DFT results

HgGaAlSe4 (I-4) | rMS-RPBEl | volume 27 Å³/atom
rhombohedral Bi2Se3 (R-3m), -1.2% uniaxial strain along [11-20] | HSE06+D3(BJ) | volume 27 Å³/atom [expt.: unstrained Bi2Se3 (R-3m): volume 28.38 Å³/atom (diffraction)]
ordered Na0.75Li1.25S (Pm) | MACE-MPA-0+D3(BJ) (machine-learned potential) | volume 17 Å³/atom
Ru2AuGa4 (I4/mmm) | HSE06 | volume 16 Å³/atom
GaY2Ag (Fm-3m) | PET-OMAD-S (machine-learned potential) | volume 23 Å³/atom
Cd3S2Se (Cmc21) | HSE06 | volume 27 Å³/atom
Ta2GaC (R-3m) | r2SCAN+D3(BJ) | volume 14 Å³/atom
L21 TiFe2Sn | PBEsol | volume 13 Å³/atom [expt.: volume 13.96 Å³/atom (diffraction)]